Calculated properties

InGa2Al3As6 (space group P3m1) was studied in DFT-PBEsol, where its computed minimum direct energy gap equals 0.274 eV.
Within TPSSh, Ca4BiS2Cl (space group #139) is found to have a computed minimum direct energy gap of 1.811 eV.
delafossite ScCuO2 (space group #166) ((0001)-plane biaxial strain: +1.5%) was studied in DFT-HSE06, where its computed minimum direct energy gap equals 3.720 eV, its directionally averaged hole effective mass (harmonic mean) equals 3.360 mₑ, its E_strained − E_unstrained equals 3.819 meV/atom and its mean in-plane stress σ∥ (positive = tensile) equals 3.529 GPa. Experiment gives unstrained ScCuO2 (3-layer polytype, R-3m) an optical gap of 3.88 eV (powder, UV-vis absorption spectra).
Within DFT (LDA), HfZrSn2S8 (space group #10) ([100], [010] shear strain component = +4.5%) (remark: doubtful: the gap is so narrow that the bands may be crossed or inverted) is found to have a computed minimum direct energy gap of 0.552 eV.
Within DFT-HSE06, ZnGaSbS (space group #160) is found to have a computed minimum direct energy gap of 0.632 eV.
SbAlCl6 (space group #12) ((010)-plane biaxial strain: +0.5%) was studied in HSE06+D3, where its computed minimum direct energy gap equals 4.609 eV, its E_strained − E_unstrained equals -0.004 meV/atom and its mean in-plane stress σ∥ (positive = tensile) equals 0.024 GPa.
Within DFT-HSE06, Pb2SnO4 (space group I4/mmm) (on the lattice of Ba2SnO4) is found to have a computed minimum direct energy gap of 3.176 eV.
Within DFT-HSE06, In4GaScSb6 (space group Pmm2) is found to have a computed minimum direct energy gap of 0.786 eV.
orthorhombic CsPbBr3 was studied in DFT-HSE06, where its computed minimum direct energy gap equals 3.869 eV.
Within DFT-HSE06, Ca3SiO5 (space group I4/mcm) is found to have a computed minimum direct energy gap of 5.923 eV.
K2LiRhF6 (space group #225) was studied in DFT (LDA), where its computed minimum direct energy gap equals 1.922 eV.
C4H3F2N (space group Pbca) (at 1 GPa) was studied in HSE06+D3(BJ), where its computed minimum direct energy gap equals 4.609 eV.
Within HSE06+D3, C6H11Cl3O2 (space group P21/c) is found to have a computed minimum direct energy gap of 7.454 eV.
Y2CuAgSe4 (space group Pm) (-1.2% biaxial strain in the (001) plane) was studied in DFT-HSE06, where its computed minimum direct energy gap equals 2.416 eV.
KNaSr2Cl6 (space group R3) (+1.5% uniaxial strain along [11-20]) was studied in DFT-HSE06, where its computed minimum direct energy gap equals 6.626 eV, its E_strained − E_unstrained equals 0.397 meV/atom and its uniaxial stress (tension positive) equals 0.318 GPa.
CdAl4Sb4O (space group R3m) was studied in DFT-HSE06, where its computed minimum direct energy gap equals 0.536 eV and its directionally averaged hole effective mass (harmonic mean) equals 0.221 mₑ.